Computed values

Measurements on SrSiO3 (C2/c) find a volume of 14.92 Å³/atom (293 K, diffraction). At the r2SCAN0 level, α-SrSiO3 shows a volume of 15 Å³/atom.

At the r²SCAN level, LaAg2 in Imma shows a volume of 24 Å³/atom.

At the r²SCAN level, Ce2Zn in I4/mmm shows a volume of 28 Å³/atom.

At the r2SCAN+rVV10 level, Hg5Se in C2/m shows a volume of 25 Å³/atom.